First-principles data

Crystal  Symmetry  System  Functional  Remark  Result  experiment
HfCu4Zn4  I4/mmm, no. 139  -  r2SCAN meta-GGA  -  unit-cell edge length a 8.442 Å; unit-cell parameter c 3.471 Å; crystallographic density D_x 9.320 g cm⁻³; average nearest-neighbour interatomic distance 2.592 Å; shortest nearest-neighbor distance 2.522 Å  -
K2SrCd2O4(010) surface  C2/m, no. 12  7.4 Å thin film  HSE06 hybrid DFT  -  CBM depth below vacuum 1.88 eV  -
Ga2B3N3As2  Cm, no. 8  -  PET-OMat-S (machine-learned potential)  -  E_form -0.06 eV atom⁻¹  -
LaPtGe3(100) surface  I4mm, no. 107  6.7 Å thin film  HSE06 hybrid DFT  -  work function Φ 4.03 eV  -
Ti6CSb2  Fm-3m, no. 225  -  HSE06 hybrid DFT  doubtful: it includes the strain energy of another functional's geometry  E_form -0.56 eV atom⁻¹  -
Sr3CuPtO6  C2/c, no. 15  Pt-site Cr (Cr_Pt), site fraction 1/4  r2SCAN+rVV10  not the ground state; doubtful: it includes the strain energy of another functional's geometry  substitution energy -4.09 eV  -
Cr2GaN  P63/mmc, no. 194  -  r2SCAN meta-GGA  -  electronic DOS in a window of about ±0.4 eV centered on the Fermi energy 0.432 states/eV per atom; spin polarization near the Fermi level 14.43 %; max. atomic spin moment m_s 2.260 μB  ordered moment = 1.56 μB (for Cr, 6 K, neutron powder diffraction)
Ti2VO6  Pnnm  (100) surface, 9.3 Å film  HSE06 hybrid DFT  doubtful: the run may have ended in a false, metastable or unconverged electronic or spin state  E_vac − E_VBM 6.28 eV  -
Pd2AuSi4  R-3m, no. 166  -  PET-OMAD-S (machine-learned potential)  without LO-TO splitting  highest optical phonon frequency at Γ 334 cm-1  -
MgZrPdCu(110) surface  F-43m, no. 216  9.1 Å thin film  HSE06 hybrid DFT  doubtful: it includes the strain energy of another functional's geometry  surface energy 1.45 J/m2  -
SnGe2Si4  Cm  Bi substituting for Sn (next to 4 Si), 1 in 6  r2SCAN meta-GGA  -  unit-cell edge length a 6.939 Å; b 4.002 Å; unit-cell parameter c 23.21 Å; avg. dopant–NN distance (4 neighbors) 2.667 Å; change in average atomic volume 0.517 %  -
CaPd4P2(001) surface  P42/mnm, no. 136  7.4 Å thin film  MACE-MPA-0 (machine-learned potential)  -  surface energy 1.06 J/m2  -